Simulation summary

Compound; Symmetry; System; measured; Functional; Remark; Result
ordered ScSBr0.5I0.5; Pmm2; Te_Br center, 1/4 substitution; -; B1WC; doubtful; computed largest gap near E_F 1.253 eV
ordered Mg0.375Zn0.625S0.625Se0.375; Pm; -; -; DD-RSH-CAM; -; "computed largest gap near E_F 3.652 eV; computed electronic gap between occupied and empty levels 3.652 eV"
BaGa4O7; Pmn21; Zn_Ga center (site 2 of 2), 1/16 substitution; -; HSE06 hybrid DFT; -; "computed largest gap near E_F 2.604 eV; computed electronic gap between occupied and empty levels 1.815 eV; net magnetic moment of the simulation cell (spin only) 1 Bohr magnetons; largest single-site spin moment (m_max) 0.779 Bohr magnetons"
cubic perovskite BaZrO3; -; Ce_Zr center, 1/7 substitution; undoped BaZrO3 (cubic perovskite, Pm-3m): band gap = 5.33 eV; B1WC; -; "computed largest gap near E_F 4.235 eV; computed electronic gap between occupied and empty levels 4.235 eV"
NaTePO5; P-1; F_O center (site 5 of 5), 1/20 substitution; undoped NaTePO5 (P-1): band gap = 3.83 eV (powder, 298 K, UV-vis-NIR diffuse reflectance); r²SCAN0; doubtful; computed largest gap near E_F 2.665 eV
ordered Ba0.5Sr0.5Hf0.5Zr0.5O3; P21; Rb_Ba center, 1/4 substitution; -; DFT-LDA; -; "computed largest gap near E_F 3.658 eV; computed electronic gap between occupied and empty levels 0.000 eV"
Rb2Sb2SSe3; P1; As substituting for Se (site 1 of 3), 1 in 12; -; GGA-PBEsol; -; "computed largest gap near E_F 0.916 eV; computed electronic gap between occupied and empty levels 0.301 eV"
KCuTe; P63/mmc; -; -; PBEsol+D3; -; "computed largest gap near E_F 0.954 eV; computed electronic gap between occupied and empty levels 0.954 eV"
MnO2; Fd-3m; neutral O vacancy, 24-atom cell; undoped MnO2 (pyrolusite, P42/mnm): band gap = 0.25 eV; HSE06 hybrid DFT; "not the ground state; doubtful"; computed largest gap near E_F 1.009 eV
LiTlZnSe2; P3m1; In_Tl center, 25% In-doped; -; rVV10; -; "computed largest gap near E_F 0.378 eV; computed electronic gap between occupied and empty levels 0.378 eV"
BiSF; Pnma; neutral F interstitial, 24-atom cell; -; rVV10; -; "computed largest gap near E_F 0.859 eV; computed electronic gap between occupied and empty levels 0.512 eV"
MgZnSnO4; Cm; Vac_Mg⁰ center (6-fold site), 28 atoms/cell; -; HSE06 hybrid DFT; doubtful; computed largest gap near E_F 1.570 eV